- tetragonal Ru₄NbTi₃(110) surface (P4/mmm), 4.3 Å film: HSE06 hybrid DFT calculated band-gap energy 0.00 eV
- Pd₂LaMgGe₂, (101̄0) slab, about 8 Å thick (on the ordered crystal's own axes): HISS+SOC calculated band-gap energy 0.00 eV
- rhombohedral MoGeO₂(112̄0) surface (R3̄m), 5.6 Å film: r²SCAN+rVV10 calculated band-gap energy 0.00 eV
- monoclinic Al₃GaN₂P₂(010) surface (Cm), 6.9 Å film: HSE06 hybrid DFT calculated band-gap energy 2.39 eV
- trigonal Cu₄Ag₅(101̄1) surface (P3̄m1), 9.5 Å film: DFT (PBEsol) calculated band-gap energy 0.00 eV
- hexagonal SnAgY(101̄0) surface (P6₃mc), 4.0 Å film: HSE06 hybrid DFT calculated band-gap energy 0.00 eV
- YPd2Si (P63/mmc), (11-20) surface, 10.6 Å film: r²SCAN+D3(BJ)-ATM calculated band-gap energy 0.00 eV
- o-SiP₂ (Pnma), two-dimensional crystal, 1 layer: HSE06+D3(BJ) calculated band-gap energy 2.22 eV [expt.: bulk SiP2 (Pnma): optical gap 2.06 eV (5.5 K, A-exciton photoluminescence)]
- orthorhombic Bi₃La₇N₂(010) surface (Cmmm), 12.7 Å film: HISS calculated band-gap energy 0.00 eV
- rhombohedral GeBiGaTe₄ (R3m), two-dimensional crystal, 1 layer: rev-vdW-DF2 calculated band-gap energy 0.00 eV
- Ti4MoN4 (I4/m), (001) surface, 8.4 Å film: HISS calculated band-gap energy 0.00 eV
- trigonal CuAg₈(0001) surface (P3̄1m), 13.9 Å film: DFT-LDA calculated band-gap energy 0.00 eV